Calculated properties

YInSbAsO8 (I-4m2) / r2SCAN / conduction-band effective mass 0.34 m_0
Zn7Se4S2Te (Cm) / r2SCAN / volume per atom 23 A^3/atom
Ti2Nb2CN3 (P4mm) / HSEsol / electronic DOS in a window of about ±0.2 eV centered on the Fermi energy 0.310 states/eV per atom
BaCaAg2Te2F2 (P4mm), at 3 GPa / HSE06 / theoretical bandgap energy 2.4 eV
Ti3NbPd2 (P4/mmm) / HSE06 / theoretical bandgap energy 0.0 eV
K2LiAs (R3m) / PET-OMat-S (machine-learned potential) (remark: doubtful: it relaxed to a cell whose proportions differ from the given one's by over 8%) / C44 5.57 GPa / Voigt-Reuss-Hill Poisson ratio ν_VRH 0.183 / polycrystalline longitudinal elastic wave velocity vl 3.124 km s⁻¹ / transverse acoustic velocity vT in polycrystalline form 1.946 km s⁻¹ / Debye temperature from elastic constants 198.9 K
Cd2Zn2S3Se (Cmm2), +1.2% uniaxial strain along [010] / MACE-MPA-0 (machine-learned potential) / volume per atom 24 A^3/atom
Ag4Ti2SeSTe4 (Cm) / HSE06 / conduction-band effective mass 0.76 m_0
Hf2MoAu (Fm-3m) / r²SCAN-L / enthalpy of formation -0.2 eV atom⁻¹
CsScCdF6 (P312) / mBEEF / volume per atom 21 A^3/atom
Al5N2P3 (Imm2), on the lattice of Al5N2As3 / GW (G₀W₀@r²SCAN) / theoretical bandgap energy 1.2 eV
MgBeSbH (P3m1) / WC (remark: doubtful: it includes the strain energy of another functional's geometry) / enthalpy of formation -0.1 eV atom⁻¹
MgCdSe2 (Pmn21) / SCAN+rVV10 / enthalpy of formation -1.0 eV atom⁻¹
CoNi2Ga (P4/mmm), -2% uniaxial strain along [001] / HSE06 / magnetic moment per atom 0.7 μB per atom
Cu3Si (tricopper silicide) (P63/mmc) / WC (remark: doubtful: it includes the strain energy of another functional's geometry) / E − E(I4/mmm) -11.45 meV/atom
In4AlPBi4 (I-4m2) / PET-OMAD-S (machine-learned potential) / C44 23.20 GPa / Voigt-Reuss-Hill Poisson ratio ν_VRH 0.318 / polycrystalline longitudinal elastic wave velocity vl 3.074 km s⁻¹ / transverse acoustic velocity vT in polycrystalline form 1.587 km s⁻¹ / Debye temperature from elastic constants 163.5 K
Sn2Pt2S7Te (Cm) / PET-MAD-S 1.6 (machine-learned potential) / volume per atom 23 A^3/atom
Li4Rh4PbSi3 (I4mm) / r²SCAN+SOC / enthalpy of formation -0.6 eV atom⁻¹
BeZnGe2N4 (I-4) / HSE06 / theoretical direct band gap 3.825 eV
PbZnSe2 (Pmn21) / mBJ / harmonic average of the effective mass of holes over crystal directions 0.810 m_0
AgPbTeF (P4/nmm), at 6 GPa / HSE06 / theoretical bandgap energy 1.3 eV
rock salt calcium oxide (Fm-3m), -1% biaxial strain in the (110) plane / BLYP+D3 (remark: without LO-TO splitting) / maximum zone-center phonon frequency (no LO-TO splitting) 307 cm⁻¹ [lab value: unstrained CaO (Fm-3m): highest zone-centre phonon = 295 cm⁻¹ (infrared dielectric response)]
HfRuIrAl (F-43m) / HSEsol / theoretical direct band gap 0.704 eV / harmonic average of the effective mass of holes over crystal directions 0.133 m_0
BeZn4S4Se (Imm2) / PBEsol / transverse acoustic velocity vT in polycrystalline form 2.949 km s⁻¹ / Debye temperature from elastic constants 369.1 K
TiNi2 (Fd-3m) / SevenNet-0 (machine-learned potential) (remark: without LO-TO splitting) / maximum zone-center phonon frequency (no LO-TO splitting) 403 cm⁻¹
CuHg2GaTeS3 (P1) / BEEF-vdW / enthalpy of formation -0.3 eV atom⁻¹
ZnGa2SiN4 (I-42m), on the lattice of ZnIn2SiN4 / PBEsol / low-frequency dielectric constant 14
MoPd (Pmma) / PBEsol / electronic DOS in a window of about ±0.2 eV centered on the Fermi energy 0.821 states/eV per atom / average band velocity magnitude at EF 3.723 10⁵ m/s / Drude plasma energy ħω_p averaged over directions 5.400 eV / ρ0λ averaged over transport directions 8.287 10⁻¹⁶ Ω m²
Al2Sn2SeS3 (Fmm2) / PBEsol / B0 42 GPa
CsRbLi4BiSb (Pmm2) / LDA / conduction-band effective mass 0.16 m_0
RbNaAg4Au2S4 (C2/m) / PBEsol / volume per atom 26 A^3/atom
WMo3Se8 (P-6m2), +1.5% uniaxial strain along [11-20], other dimensions held / rVV10 (remark: without LO-TO splitting) / maximum zone-center phonon frequency (no LO-TO splitting) 328 cm⁻¹